At the r2SCAN level, Cs3O4F (I4/mmm) (at 8 GPa) shows a volume per atom of 19.6 Å^3/atom.
At the r2SCAN level, Zr$_{2}$NbGe$_{2}$ (P4/mbm) shows a volume per atom of 18.5 Å^3/atom.
According to PBEsol, Ni$_{6}$Cu$_{5}$Al (Immm) (-2% uniaxial strain along [010]) has a volume per atom of 10.9 Å^3/atom.
At the PET-OMAD-S (machine-learned potential) level, Sc$_{2}$RuCu (Fm$\bar{3}$m) shows a volume per atom of 16.1 Å^3/atom.
At the vdW-DF2 level, Sr2InBi5 (I4/mmm) shows a volume per atom of 36.8 Å^3/atom.
According to LDA, MgHg3STe3 (R3m) has a volume per atom of 31.1 Å^3/atom.
At the PBEsol level, Ni$_{4}$AuAl$_{3}$ (P4/mmm) shows a volume per atom of 12.3 Å^3/atom.
According to PBEsol, SrMn$_{2}$N$_{3}$ (Cmcm) (-1.5% biaxial strain in the (010) plane) has a volume per atom of 13.2 Å^3/atom.
At the PET-OMat-S (machine-learned potential) level, Fe$_{3}$PtNi$_{4}$ (C2/m) (-1.5% biaxial strain in the (010) plane) shows a volume per atom of 11.7 Å^3/atom.
At the EAM (force field) level, Mg$_{2}$Pd$_{5}$Ag$_{3}$Au$_{2}$ (Cm) shows a volume per atom of 16.5 Å^3/atom.
According to r2SCAN, Ag$_{2}$HgGeSeTe$_{3}$ (Ama2) has a volume per atom of 30.8 Å^3/atom.
According to r²SCAN+D4, C4H5BrN2O (P-1) has a volume per atom of 11.0 Å^3/atom. Measurements on C4H5BrN2O (P-1) find a volume of 11.53 Å³/atom (293 K, diffraction).
At the rev-vdW-DF2 level, TiRe$_{2}$S$_{4}$Se$_{2}$ (P3m1) (at 1 GPa) shows a volume per atom of 19.4 Å^3/atom.
At the PBEsol level, Ti$_{4}$CrNi$_{3}$ (P4/mmm) shows a volume per atom of 13.2 Å^3/atom.
According to PET-OMat-S (machine-learned potential), NbW5Mo (Fmm2) has a volume per atom of 16.4 Å^3/atom.
At the PBEsol level, FeCo$_{3}$Ni$_{4}$ (Immm) (+0.8% biaxial strain in the (100) plane) shows a volume per atom of 10.5 Å^3/atom.
At the MS-B86bl level, Ca$_{2}$SnO$_{4}$ (Pbam) (+3% biaxial strain in the (010) plane) shows a volume per atom of 14.0 Å^3/atom. As measured, unstrained Ca2SnO4 (Pbam) has a volume of 13.02 Å³/atom (diffraction).
At the HISS level, NbV$_{3}$Mo$_{2}$Si$_{2}$ (Pmm2) (+1% uniaxial strain along [010]) shows a volume per atom of 13.8 Å^3/atom.
According to MACE-MPA-0 (machine-learned potential), Hf$_{2}$Zr$_{2}$TiO$_{10}$ (R3m) has a volume per atom of 10.8 Å^3/atom.
At the r²SCAN+SOC level, Ta$_{3}$Zr$_{3}$VBi$_{2}$ (P$\bar{6}$2m) shows a volume per atom of 20.8 Å^3/atom.
At the HSE06 level, KGaSiS$_{4}$ (C2) shows a volume per atom of 26.1 Å^3/atom.
According to r2SCAN, Sr3MnN3 (P63/m) has a volume per atom of 19.1 Å^3/atom.
At the PBEsol level, Sc$_{4}$Ag$_{2}$CuAl (R$\bar{3}$m) shows a volume per atom of 18.7 Å^3/atom.
At the PBEsol level, Y3ZnGa2 (P4/mmm) shows a volume per atom of 21.8 Å^3/atom.
At the PBEsol level, Co$_{2}$NiCu (P2$_{1}$/m) (+3% uniaxial strain along [100]) shows a volume per atom of 10.7 Å^3/atom.
At the r²SCAN+rVV10 level, C$_{14}$H$_{16}$Cl$_{2}$N$_{2}$O$_{6}$ (P$\bar{1}$) (at 1 GPa) shows a volume per atom of 8.7 Å^3/atom. When C14H16Cl2N2O6 (P-1) at ambient pressure is measured, the volume is 9.91 Å³/atom (180 K, diffraction).
According to PBEsol, L12 NbRu$_{3}$ (Pm$\bar{3}$m) (+2.4% uniaxial strain along [110]) has a volume per atom of 14.4 Å^3/atom.
At the HSE06+D3(BJ) level, Er$_{2}$CCl$_{2}$ (P$\bar{3}$m1) shows a volume per atom of 20.5 Å^3/atom.
At the PBEsol level, Lu2Se3 (R-3) shows a volume per atom of 26.9 Å^3/atom.
At the PBEsol level, PdCuO2 (R-3m) shows a volume per atom of 10.9 Å^3/atom.
At the PBEsol level, NiGaF$_{6}$ (R$\bar{3}$) (spins alternating (10-10) planes) shows a volume per atom of 11.2 Å^3/atom.
At the PET-OMat-S (machine-learned potential) level, CoPt$_{5}$ (Amm2) shows a volume per atom of 15.1 Å^3/atom.